At the PBE level, Ni3ZnC [#221] shows a theoretical band gap of 0.00 eV.
According to DD-r2SCANH, B-V2O5 [#15] has a theoretical band gap of 2.58 eV. Measurements on V2O5 (orthorhombic Pmmn) find an optical gap of 2.11 eV (powder, 300 K, UV-vis diffuse reflectance).
At the HSE06 level, Cd2As3I [#15] shows a theoretical band gap of 1.44 eV.
According to HSE06, MgS2O7 [#5] has a theoretical band gap of 7.73 eV.
At the r2SCAN+rVV10 level, MnGaSb2O6 [#2] shows a theoretical band gap of 1.15 eV.
According to HSE06, Na4SiO4 [#82] has a theoretical band gap of 3.72 eV.
According to HSE06, NbPS [#71] has a theoretical band gap of 0.00 eV. Experiment gives it a band gap of 0 eV (a metal, no gap).
According to r2SCAN+rVV10, LiCaC2N [#62] has a theoretical band gap of 2.73 eV.
At the HSE06 level, PdAs2 [#205] shows a theoretical band gap of 0.00 eV.
At the r2SCAN level, Li4Cu2S3 [#2] shows a theoretical band gap of 1.82 eV.
At the DD-r2SCANH level, MgP4 [#14] shows a theoretical band gap of 1.83 eV.
According to HSE06, LiCd(OH)3 [R3c] has a theoretical band gap of 4.02 eV.
At the HSE06 level, CsBiO3 [#163] shows a theoretical band gap of 2.42 eV.
At the HSE06 level, ordered NiSb0.5P1.5 [#7] shows a theoretical band gap of 1.13 eV.
At the HSE06 level, CdBe3Te4 [I-42m] shows a theoretical band gap of 2.73 eV.
At the r2SCAN level, MnNiCuAl [#216] shows a theoretical band gap of 0.00 eV.
At the r2SCAN level, Ni2RhPtSi2 [P-62m] shows a theoretical band gap of 0.00 eV.
At the HSE06 level, Ba2(NO3)(OH)3 [#189] shows a theoretical band gap of 4.81 eV.
At the HSE06 level, Cs2GeRnF6 [#139] shows a theoretical band gap of 7.01 eV.
According to HSE06, K2NaSbS3 [#9] has a theoretical band gap of 3.31 eV.
At the GW (G0W0@r2SCAN) level, LiPF6 [P312] (start: r²SCAN) shows a theoretical band gap of 13.97 eV.
At the HSE06 level, MgSn2F6 [#14] shows a theoretical band gap of 4.80 eV.
At the HSE06 level, ordered PbSe0.5S0.5 [#166] shows a theoretical band gap of 0.76 eV. Experiment gives PbSe0.5S0.5 (alloy, Fm-3m) a band gap of 0.33 eV (300 K).
According to HSE06, NaGaH4 [#121] has a theoretical band gap of 5.71 eV.
According to HSE06, K2Ag3Au3Se4 [#164] has a theoretical band gap of 2.25 eV.
According to r2SCAN, MnNi3H2 [P4/mmm] has a theoretical band gap of 0.00 eV.
At the HSE06 level, LuAlSe3 [Pnma] shows a theoretical band gap of 2.44 eV.
According to HSE06, delta-AlO(OH) [#31] has a theoretical band gap of 7.95 eV.
According to PBE, VSiSb [P4/nmm] has a theoretical band gap of 0.00 eV.
At the HSEsol level, Cd3In2S6 [#146] shows a theoretical band gap of 2.22 eV.
According to DD-RSH-CAM with spin-orbit coupling, cubic K2TeBr6 has a theoretical band gap of 3.14 eV. In experiments on K2TeBr6 (P21/c), the optical gap is 2.17 eV (optical).
According to r2SCAN+rVV10, Na4MoFe2As4 [P-42m] has a theoretical band gap of 0.19 eV.